DFT results

Cu2RuSc2 (I4/mmm, #139) by DFT (PBEsol) -> volume 15.2 Å³ per atom
MgZnO2 (P-3m1), -0.5% uniaxial strain along [0001] by r2SCAN meta-GGA -> directionally averaged lattice thermal conductivity κ_L at 300 K 7.354 W/m-K, basal-plane (⊥ c) lattice thermal conductivity at T = 300 K 8.804 W/m-K, c-axis lattice thermal conductivity at 300 K 4.454 W/m-K, isotropic average of the lattice thermal conductivity tensor at 300 K in the absence of isotopic disorder 7.521 W/m-K
CuNb5 (Cmmm, #65), keeping the V5Cu lattice by HSE06 hybrid DFT -> theoretical band gap E_g 0.00 eV
Fe2BaC2 (I4/mmm, #139), +3% equibiaxial strain in (001), other strain components zero by DFT (PBEsol) -> average DOS within approximately ±0.2 eV of the Fermi level 0.529 states/eV per atom, energy relative to the unstrained structure 29.36 meV per atom, mean in-plane stress σ_∥ (positive = tensile) 11.02 GPa
NbTaBaO6 (Cm, #8) by DFT (PBEsol) (remark: doubtful) -> harmonic mean of the directional hole effective masses 1.298 m₀
GaZr2P (R-3m, #166) by HSE06 hybrid DFT -> lowest zone-center optical phonon frequency (negative if imaginary) 150.7 cm-1
LuKFr2I6 (Fm-3m, #225) by r2SCAN meta-GGA (remark: doubtful) -> m_e* 0.98 m₀
AlZn2Cu (Pmm2, #25) by OFR2 -> theoretical band gap E_g 0.00 eV
CuAuCo (P3m1, #156) by r2SCAN+rVV10 -> net magnetic moment μ 0.64 μ_B/atom
B20 RuGe, +2% strain applied along the [111] axis by evGW@r2SCAN (remark: doubtful) -> theoretical band gap E_g 0.29 eV; vs experiment: unstrained RuGe (B20 cubic, P213): band gap 0.15 eV (ceramic, electrical resistivity)
silicon carbide (SiC) (P4_2/mnm, #136), -2% strain applied along the [100] axis by DFT (PBEsol) (remark: without LO-TO splitting) -> ω_max(Γ) 912 cm-1; vs experiment: unstrained SiC (3-layer polytype, F-43m): highest zone-centre phonon 795 cm⁻¹ (Raman)
ordered Cd0.25Hg0.25Zn0.5S (P-42m, #111) by vdW-DF-cx -> volume 22.8 Å³ per atom
WIr (Cmmm) by r2SCAN meta-GGA -> average DOS within approximately ±0.2 eV of the Fermi level 0.683 states/eV per atom, Fermi velocity averaged over the Fermi surface 4.217 10⁵ m/s, orientationally averaged unscreened plasma frequency 5.202 eV, direction-averaged resistivity scaling figure of merit (ρ_0λ) 9.554 10⁻¹⁶ Ω m²
RhIn2 (Fm-3m) by BEEF-vdW -> θ_D^el 211.3 K
CuIrHf2 (Fm-3m, #225) by r2SCAN+rVV10 -> E_form -0.59 eV per atom
CaBa2F6 (Immm, #71) by SevenNet-0 (machine-learned potential) -> volume 18.4 Å³ per atom
Ir2SeSF2 (Pm, #6) by rVV10 -> highest zone-center phonon frequency of the computed cell 417.0 cm-1, alloy formation enthalpy from the R3m parent compounds IrSF and IrSeF 0.169 meV per atom
AlMoV2 (Immm, #71) by HISS (remark: doubtful: it relaxed to a cell whose proportions differ from the given one's by over 8%) -> volume 13.9 Å³ per atom
Al2GaInN3Sb (Pm, #6) by DFT-LDA -> volume 16.4 Å³ per atom
AgBaCl6 (R-3m, #166) by HSE06 hybrid DFT -> E_form -0.96 eV per atom
AlW2 (I4/mmm, #139), keeping the V2Al lattice by HSEsol+SOC (remark: without LO-TO splitting) -> ω_max(Γ) 401 cm-1
thortveitite-type scandium disilicate by PET-OMAD-S (machine-learned potential) -> arithmetic mean of the Voigt and Reuss shear moduli 69.77 GPa, modulus of elasticity (Hill average) 183.3 GPa, highest zone-center phonon frequency of the computed cell 1128 cm-1, Poisson's ratio (Voigt–Reuss–Hill average) 0.314, polycrystalline longitudinal sound velocity 8.705 km/s, transverse wave speed c_T in a polycrystalline solid 4.534 km/s; vs experiment: Young's modulus 229 GPa (beta (type C), ceramic, 300 K, nanoindentation)
Mg6Pd2Ga (P-3m1) by DFT (PBEsol) -> volume 17.9 Å³ per atom
wurtzite zinc sulfide (P6_3mc, #186) by vdW-DF3-opt2 -> volume 19.6 Å³ per atom; vs experiment: volume 19.81 Å³/atom (diffraction)